Benchmark for Ba14Cu2In4N7 (P2/m)

Volume
- experiment: 29.25 Å³/atom (293 K, diffraction)
- calculated, r2SCAN+rVV10: 29.05 Å³/atom